First-principles data

Experiment gives Ti2N (P42/mnm) a volume of 12.37 Å³/atom (diffraction). At the r²SCAN level, epsilon-Ti₂N (No. 136) shows a volume per atom of 12.3 Å³ per atom.

According to GGA-PBEsol, SnSiGe4N8 (C2/m) has a volume per atom of 10.2 Å³ per atom.

At the GGA-PBE level, TeSe5 (C2) shows a volume per atom of 29.4 Å³ per atom.

At the r²SCAN level, AgSbS₃ (No. 12) shows a volume per atom of 25.8 Å³ per atom.

According to GGA-PBE, In₃Al₃AsPSb₄ (No. 8) has a volume per atom of 30.3 Å³ per atom.

Experiment gives Se (P21/c) a volume of 30.13 Å³/atom (diffraction). According to LDA, Se (No. 5) has a volume per atom of 22.8 Å³ per atom.

At the PET-OMAD-S (machine-learned potential) level, Mg₆AsP₂Br₃ (No. 155) shows a volume per atom of 24.7 Å³ per atom.

According to r²SCAN, TiWO4 (Pc) has a volume per atom of 10.1 Å³ per atom.

At the MACE-MPA-0 (machine-learned potential) level, KRb3Pd6Te8 (C2) shows a volume per atom of 31.7 Å³ per atom.

At the PET-OMat-S (machine-learned potential) level, TaVP₂ (No. 44) shows a volume per atom of 14.7 Å³ per atom.

Experiment gives MgGeO3 (R-3) a volume of 9.67 Å³/atom (diffraction). At the GGA-PBE level, ilmenite-type MgGeO3 (R-3) shows a volume per atom of 10.1 Å³ per atom.

At the GGA-PBEsol level, ordered BePbAs₁.₅P₀.₅ (No. 160) shows a volume per atom of 22.5 Å³ per atom.